First-principles data

Ni$_3$Ag$_3$Sn$_2$ in Pmm2 (-1.6% uniaxial strain along [001]) was studied in GGA-PBE, where its mean atomic volume equals 16.1 Å3/atom. Within GGA-PBE, SbFeNi2O6 in R3 (+2% biaxial strain in the (0001) plane) is found to have a mean atomic volume of 10.6 Å3/atom. KFeTe$_2$ in C2/c was studied in PET-OMat-S (machine-learned potential), where its mean atomic volume equals 33.1 Å3/atom. half-Heusler LiInSn was studied in r²SCAN, where its mean atomic volume equals 25.3 Å3/atom. In experiments on it, the volume is 24.80 Å³/atom (diffraction). Within GGA-PBEsol, CsPbBrCl2 in P4/mmm is found to have a mean atomic volume of 37.2 Å3/atom. Within LDA, fcc Cu is found to have a mean atomic volume of 10.9 Å3/atom. Measurements on it find a volume of 11.81 Å³/atom (diffraction). Within SevenNet-0 (machine-learned potential), Pb$_4$SSe$_3$ in R$\bar{3}$m is found to have a mean atomic volume of 29.3 Å3/atom. Within GGA-PBE, YSc$_6$InN$_8$ in Cmmm (+4.5% biaxial strain in the (001) plane) is found to have a mean atomic volume of 13.0 Å3/atom. Within MACE-MPA-0 (machine-learned potential), Pb$_2$ZrHfO$_6$ in Fm$\bar{3}$m is found to have a mean atomic volume of 14.6 Å3/atom. In$_2$PAs in P$\bar{4}$m2 was studied in GGA-PBEsol, where its mean atomic volume equals 27.3 Å3/atom. Within EAM (force field), Bh-ordered CoPt is found to have a mean atomic volume of 12.7 Å3/atom. In the lab, CoPt (P4/mmm) shows a volume of 13.34 Å³/atom (diffraction). Within SevenNet-l3i5 (machine-learned potential), AuCd$_2$ in Fm$\bar{3}$m is found to have a mean atomic volume of 24.4 Å3/atom.